DFT results

[DFT (r2SCAN)] La3BeScS7 (lanthanum beryllium scandium sulfide) (space group P63), at T = 600 K: κ_L along a = 1.0 W m⁻¹ K⁻¹, lattice thermal conductivity κ_l in the b direction = 1.0 W m⁻¹ K⁻¹, lattice thermal conductivity κ_l in the c direction = 1.7 W m⁻¹ K⁻¹
[r²SCAN+rVV10] Zn3In2Se6 (zinc indium selenide) (space group R3), at T = 600 K: κ_L along a = 2.0 W m⁻¹ K⁻¹, lattice thermal conductivity κ_l in the b direction = 2.0 W m⁻¹ K⁻¹, lattice thermal conductivity κ_l in the c direction = 2.0 W m⁻¹ K⁻¹
[DFT (r2SCAN)] YScS3 (yttrium scandium sulfide) (space group Pnma), at T = 300 K: lattice contribution to the thermal conductivity = 2.2 W m⁻¹ K⁻¹, phonon thermal conductivity of the isotopically pure crystal = 2.3 W m⁻¹ K⁻¹, lattice thermal conductivity at a crystallite size of 100 nm = 1.8 W m⁻¹ K⁻¹, thermal diffusivity α (lattice only) = 1.3 mm²/s, ρc_v = 1.77 MJ/(m³ K), heat-capacity-weighted anharmonic linewidth-to-frequency ratio in percent = 2.4
[DFT (r2SCAN)] Cu3VTe3Se (space group R3m), at 300 K: κ_L along a = 6.0 W m⁻¹ K⁻¹, lattice thermal conductivity κ_l in the b direction = 6.0 W m⁻¹ K⁻¹, lattice thermal conductivity κ_l in the c direction = 6.1 W m⁻¹ K⁻¹
[DFT (r2SCAN)] EuCdB5O10 (space group P21/c), at T = 300 K: lattice contribution to the thermal conductivity = 3.0 W m⁻¹ K⁻¹, phonon thermal conductivity of the isotopically pure crystal = 3.1 W m⁻¹ K⁻¹, lattice thermal conductivity at a crystallite size of 100 nm = 2.3 W m⁻¹ K⁻¹, thermal diffusivity α (lattice only) = 1.3 mm²/s, ρc_v = 2.42 MJ/(m³ K), heat-capacity-weighted anharmonic linewidth-to-frequency ratio in percent = 1.2
[DFT (r2SCAN)] Cr4SiSe8 (space group F-43m), at T = 600 K: lattice contribution to the thermal conductivity = 3.7 W m⁻¹ K⁻¹, phonon thermal conductivity of the isotopically pure crystal = 3.7 W m⁻¹ K⁻¹, lattice thermal conductivity at a crystallite size of 100 nm = 2.2 W m⁻¹ K⁻¹, thermal diffusivity α (lattice only) = 2.0 mm²/s, ρc_v = 1.87 MJ/(m³ K), heat-capacity-weighted anharmonic linewidth-to-frequency ratio in percent = 2.0
[DFT (r2SCAN)] ScGa(BO3)2 (space group R-3), at T = 300 K: κ_L along a = 15 W m⁻¹ K⁻¹, lattice thermal conductivity κ_l in the b direction = 15 W m⁻¹ K⁻¹, lattice thermal conductivity κ_l in the c direction = 13 W m⁻¹ K⁻¹
[DFT (r2SCAN)] sodium thioarsenite (space group P213), at T = 300 K: lattice contribution to the thermal conductivity = 0.64 W m⁻¹ K⁻¹, phonon thermal conductivity of the isotopically pure crystal = 0.65 W m⁻¹ K⁻¹, lattice thermal conductivity at a crystallite size of 100 nm = 0.60 W m⁻¹ K⁻¹, thermal diffusivity α (lattice only) = 0.37 mm²/s, ρc_v = 1.74 MJ/(m³ K), heat-capacity-weighted anharmonic linewidth-to-frequency ratio in percent = 6.7
[DFT (r2SCAN)] BGGS (space group P1), at T = 300 K: κ_L along a = 0.93 W m⁻¹ K⁻¹, lattice thermal conductivity κ_l in the b direction = 0.95 W m⁻¹ K⁻¹, lattice thermal conductivity κ_l in the c direction = 0.90 W m⁻¹ K⁻¹; vs lab value: BaGa2GeS6 (R3): thermal conductivity = 0.91 W/(m K) (in the basal plane, 298 K), thermal conductivity = 1.1 W/(m K) (along c, 298 K)
[DFT (r2SCAN)] LiSrP (space group P63/mmc), at 300 K: κ_L along a = 3.6 W m⁻¹ K⁻¹, lattice thermal conductivity κ_l in the b direction = 3.6 W m⁻¹ K⁻¹, lattice thermal conductivity κ_l in the c direction = 3.4 W m⁻¹ K⁻¹
[r²SCAN+rVV10] 3R-molybdenum diselenide, at T = 600 K: κ_L along a = 24 W m⁻¹ K⁻¹, lattice thermal conductivity κ_l in the b direction = 24 W m⁻¹ K⁻¹, lattice thermal conductivity κ_l in the c direction = 1.3 W m⁻¹ K⁻¹
[r²SCAN+U] Ba3Nb2VO9 (barium niobium vanadium oxide) (space group P-3m1), at T = 600 K: lattice contribution to the thermal conductivity = 3.7 W m⁻¹ K⁻¹, phonon thermal conductivity of the isotopically pure crystal = 3.7 W m⁻¹ K⁻¹, lattice thermal conductivity at a crystallite size of 100 nm = 2.8 W m⁻¹ K⁻¹, thermal diffusivity α (lattice only) = 1.3 mm²/s, ρc_v = 2.86 MJ/(m³ K), heat-capacity-weighted anharmonic linewidth-to-frequency ratio in percent = 3.9
[DFT (r2SCAN)] Cu2MnCr3Se8 (space group R-3m), at 600 K (remark: metallic, and in good metals electrons carry most of the heat; the lattice part leaves out scattering by electrons, so may be too high): lattice contribution to the thermal conductivity = 4.9 W m⁻¹ K⁻¹, phonon thermal conductivity of the isotopically pure crystal = 4.9 W m⁻¹ K⁻¹, lattice thermal conductivity at a crystallite size of 100 nm = 3.1 W m⁻¹ K⁻¹, thermal diffusivity α (lattice only) = 2.4 mm²/s, ρc_v = 2.04 MJ/(m³ K), heat-capacity-weighted anharmonic linewidth-to-frequency ratio in percent = 1.7
[DFT (r2SCAN)] SrMgGe (strontium magnesium germanide) (space group Pnma), at T = 300 K: κ_L along a = 3.2 W m⁻¹ K⁻¹, lattice thermal conductivity κ_l in the b direction = 3.7 W m⁻¹ K⁻¹, lattice thermal conductivity κ_l in the c direction = 2.6 W m⁻¹ K⁻¹
[DFT (r2SCAN)] YSc2N3 (yttrium scandium nitride) (space group Immm), at T = 600 K: lattice contribution to the thermal conductivity = 5.3 W m⁻¹ K⁻¹, phonon thermal conductivity of the isotopically pure crystal = 5.3 W m⁻¹ K⁻¹, lattice thermal conductivity at a crystallite size of 100 nm = 4.1 W m⁻¹ K⁻¹, thermal diffusivity α (lattice only) = 1.7 mm²/s, ρc_v = 3.11 MJ/(m³ K), heat-capacity-weighted anharmonic linewidth-to-frequency ratio in percent = 5.5
[DFT (r2SCAN)] Mg3HgO4 (magnesium mercury oxide) (space group Cmmm), at T = 300 K: lattice contribution to the thermal conductivity = 3.5 W m⁻¹ K⁻¹, phonon thermal conductivity of the isotopically pure crystal = 3.5 W m⁻¹ K⁻¹, lattice thermal conductivity at a crystallite size of 100 nm = 3.1 W m⁻¹ K⁻¹, thermal diffusivity α (lattice only) = 1.1 mm²/s, ρc_v = 3.16 MJ/(m³ K), heat-capacity-weighted anharmonic linewidth-to-frequency ratio in percent = 5.5